DFT results

anatase HfO₂ (I4₁/amd, no. 141) was studied in GGA-PBEsol, where its crystallographic density Dx equals 8.467 g/cm^3, its mean NN distance equals 2.048 Å, its unit-cell edge length a equals 3.973 Å and its mean Hf-site bond distance (CN = 6) equals 2.071 Å. Measurements on HfO2 (phase not stated) find a density of 10.2 g/cm³. Within HSE, Sn₃MoSe₂Te₆ (P3m1, no. 156) (remark: doubtful: it includes the strain energy of another functional's geometry) is found to have a formation energy of -0.01 eV/atom. ZrPdSi (P-62m) was studied in HSE (remark: doubtful: it includes the strain energy of another functional's geometry), where its formation energy equals -1.10 eV/atom. Ga₄NP₃ (P3m1, no. 156) (+1% uniaxial deformation along [1-100]) was studied in GFN1-xTB (tight binding), where its average volume per atom equals 20.4 Å³/atom. RbZn2I5 (C2) was studied in PET-MAD-S 1.6 (machine-learned potential), where its formation energy equals -1.11 eV/atom. Ti₂FePt₉ (P4/mmm, no. 123) was studied in GGA-PBEsol (remark: not the ground state; without LO-TO splitting), where its highest phonon wavenumber at q = 0 (without LO–TO splitting) equals 254 1/cm. SbCl₅ (P6₃/mmc, no. 194) (at p = 1.5 GPa) was studied in TASK, where its electron band mass equals 0.46 m0. Within r²SCAN, ordered Hf₀.₁₂₅Zr₀.₈₇₅ (Immm, no. 71) is found to have a unit-cell edge length a of 3.137 Å, a unit cell dimension b of 9.920 Å, a c-axis lattice parameter of 11.87 Å, a crystallographic density Dx of 7.348 g/cm^3, a mean NN distance of 2.956 Å and a shortest Zr nearest-neighbour distance of 2.911 Å. Cu₂FeAlO₄ (P312, no. 149) was studied in rigid-ion Morse (force field), where its max. Γ phonon freq. (computed cell) equals 954.7 1/cm and its energy relative to the P-3m1 ordering equals -13.59 meV atom⁻¹. CB₄Cl₆O (R3m, no. 160) was studied in GLLB-SC (remark: doubtful), where its harmonic mean of the directional hole effective masses equals 4.506 m0. Within r²SCAN, Hf₃Ru₄Zn (R-3m, no. 166) is found to have a density of states N(E) averaged over approximately EF ± 0.2 eV of 0.474 states/eV per atom. Within HSE, C₁₆Co₂F₂₄Se₈ (P-1, no. 2) (keeping the C₁₆Co₂F₂₄S₈ lattice) (remark: doubtful: the run may have ended in a false, metastable or unconverged electronic or spin state) is found to have a magnetization M of 0.00 μB/atom. Within PET-OMAD-S+D3(BJ) (machine-learned potential), GaB₃NPAs₂ (Cm, no. 8) is found to have a modulus of rigidity (Hill average) of 108.1 GPa, a Young's modulus (Voigt–Reuss–Hill average) of 264.2 GPa, a VRH Poisson's ratio of 0.222, an empirical Vickers hardness estimate of 16.32 GPa, a longitudinal sound velocity vl (polycrystalline) of 7.754 km/s and a shear sound speed (polycrystalline) of 4.634 km/s. Au₃Cd (I4/mmm, no. 139) (-2% uniaxial deformation along [110]) was studied in DFT-LDA, where its average volume per atom equals 17.1 Å³/atom. In experiments on unstrained Au3Cd (P4/mmm), the volume is 17.46 Å³/atom (diffraction). Within CHGNet 0.3.0 (machine-learned potential), Cu2GaMnSe4 (Aem2) (remark: not the ground state) is found to have an average volume per atom of 22.6 Å³/atom. Within HSE, TiSn2S4Se2 (C2/m) (on the lattice of ZrSn2S4Se2) is found to have a calculated band gap of 0.74 eV.